Formula, Symmetry, System, Functional, Polycrystalline longitudinal sound velocity [km s⁻¹], Polycrystalline shear wave velocity [km s⁻¹], Debye characteristic temperature from elastic data [K], experiment
barium calcium hafnium oxide BaCaHf₂O₆, "Fm3̄m, no. 225", -, SevenNet-0 (machine-learned potential), 6.363, 3.651, 496.9, -
rock-salt SnS, -, in the PbS lattice, DFT-PBEsol, 4.120, 2.460, 275.0, "unstrained SnS (Pnma): longitudinal speed of sound 3.715 km/s (ultrasonic pulse echo), transverse speed of sound 1701 m/s (ultrasonic pulse echo); unstrained SnS (phase not stated): Debye temperature 270 K (80 K)"
simple cubic As, -, -, DFT (LDA), 4.841, 2.580, 320.8, "As (R-3m): Debye temperature 282 K (calorimetric, limit T to 0 K)"
YCu, Pm-3m, -, PET-OMat-S (machine-learned potential), 4.350, 2.356, 284.1, "YCu (Pnma): Debye temperature 260 K (calorimetric, calorimetry 2-80 K)"
zinc-blende GaSb, "F4̄3m, no. 216", in the GaBi lattice, DFT-PBEsol, 3.610, 2.303, 238.1, "unstrained GaSb (F-43m): longitudinal speed of sound 4.3 km/s, transverse speed of sound 2.52 km/s; unstrained GaSb (cubic, F-43m): Debye temperature 269 K (300 K)"
rock-salt TlBr, "Fm3̄m, no. 225", -, PET-OMat-S (machine-learned potential), 1.990, 1.021, 100.6, "TlBr (CsCl type, Pm-3m): longitudinal speed of sound 2.142 km/s (single crystal, 298 K, Hill average of single-crystal constants, ultrasonic pulse), transverse speed of sound 1.096 km/s (single crystal, 298 K, Hill average of single-crystal constants, ultrasonic pulse); TlBr (Pm-3m): Debye temperature 114 K (from elastic constants)"
intermetallic AlCo, "Pm3̄m, no. 221", in the SiCo lattice, MACE-MPA-0 (machine-learned potential), 8.598, 4.811, 730.3, "unstrained AlCo (Pm-3m): Debye temperature 630 K (calorimetric, adiabatic low-temperature calorimetry)"
hafnium platinum silicide HfPtSi, "F4̄3m, no. 216", -, PET-MAD-S 1.6 (machine-learned potential), 4.703, 2.382, 300.1, -
Cu3Au-type Ir₃Nb, -, -, SevenNet-l3i5 (machine-learned potential), 4.984, 2.426, 327.7, -
δ-TiN, -, -, MACE-MPA-0 (machine-learned potential), 9.246, 5.514, 857.1, "longitudinal speed of sound 9.4 km/s (Brillouin scattering), transverse speed of sound 5.72 km/s (Brillouin scattering), Debye temperature 636 K (rock-salt (B1))"
cubic CaTiO3, Pm-3m, at 2.5 GPa, PET-OMat-S (machine-learned potential), 9.130, 5.187, 758.5, "CaTiO3 (Pnma) at ambient pressure: Debye temperature 750 K (calorimetric, from low-temperature heat capacity); CaTiO3 (perovskite, Pnma): longitudinal speed of sound 8.84 km/s (isotropic aggregate value), transverse speed of sound 5.07 km/s (isotropic aggregate value)"
hafnium arsenide HfAs, "Fm3̄m, no. 225", -, PET-OMAD-S (machine-learned potential), 4.332, 2.220, 276.3, -